SnO (Cmce), at 4 GPa by mBEEF => calculated band gap E_g 1.23 eV; vs experiment: SnO (P4/nmm) at ambient pressure: band gap = 0.7 eV
CaCu6Ge2 (P4/mmm) by DFT (PBEsol) => calculated band gap E_g 0.00 eV
YRu3AlSb (P-6m2) by RPA@r²SCAN (remark: doubtful: it includes the strain energy of another functional's geometry) => formation energy -0.33 eV atom⁻¹
manganese gold selenide MnAuSe₄ (P2/m), uud state by TM => N(E) within ~0.4 eV of E_F 0.412 states/eV per atom, spin polarization ratio near the Fermi energy -12.15 %, largest local magnetic moment (spin contribution) 2.341 μ_B, energy difference ΔE with respect to the FM-initialised solution 62.36 meV per Mn atom